| formula | symmetry | system | experiment | functional | remark | result |
|---|---|---|---|---|---|---|
| Ag2IrBr6 | Fm-3m | - | - | GGA-PBEsol | - | average volume per atom 26 Å^3/atom |
| Al1 Fe2 Mn1 | I4/mmm, #139 | - | - | optB86b-vdW | doubtful: it includes the strain energy of another functional's geometry | ΔH_f -0.2 eV/atom |
| Co3Ni3Al5Ge | Cmm2 | - | - | MACE-MPA-0 (machine-learned potential) | - | average volume per atom 12 Å^3/atom |
| As2 Ba1 Nb1 | R-3m, #166 | - | - | HISS | - | electronic DOS in a window of about ±0.2 eV centered on the Fermi energy 0.532 states/eV per atom; ⟨v_F⟩ 4.430 10⁵ m/s |
| ordered Na0.75Li0.25O | Amm2, #38 | - | - | r2SCAN+D4 | doubtful: it relaxed to a cell whose proportions differ from the given one's by over 8% | calculated minimum direct band gap 3.153 eV |
| ordered In0.25Al0.75P | Fmmm, #69 | lattice parameters set to InAl3As4 values | - | GGA-PBEsol | - | mean nearest-neighbour distance 2.624 angstrom; mean P-site bond distance (CN = 6) 2.688 angstrom |
| Au1 Pt3 Zn4 | P4/mmm, #123 | - | - | BEEF-vdW | - | average volume per atom 15 Å^3/atom |
| Co4 Ga2 Mg1 Ta1 | P4/mmm, #123 | - | - | PBEsol+DMFT | - | calculated bandgap energy 0.0 eV |
| GaAl2B2As5 | R3m | - | - | PET-OMat-S (machine-learned potential) | - | ΔH_f 0.0 eV/atom |
| Co3 Cu2 | R-3m, #166 | - | - | GGA-PBEsol | - | crystal density 9.374 g/cm^3; mean nearest-neighbour distance 2.446 angstrom; cell length a 2.472 angstrom; c 30.53 angstrom; mean Co-site bond distance (CN = 12) 2.466 angstrom |
| Cr1 O2 | R3m, #160 | - | Cr1 O2 (P42/mnm): volume 9.50 Å³/atom (diffraction) | rev-vdW-DF2 | - | average volume per atom 10 Å^3/atom |
| NbC2 | P6/mmm | - | - | GGA-PBEsol | - | electronic DOS in a window of about ±0.2 eV centered on the Fermi energy 0.447 states/eV per atom; ⟨v_F⟩ 8.431 10⁵ m/s |